First-principles data

GGA-PBEsol run on monoclinic ZnPbMg2Te4 [Pm] finished: mean atomic volume = 32.8 Å^3/atom
r²SCAN run on high-temperature cubic SnNi3, at a pressure of 8 GPa finished: mean atomic volume = 12.1 Å^3/atom; vs observed: SnNi3 (Fm-3m) at ambient pressure: volume 13.37 Å³/atom (diffraction)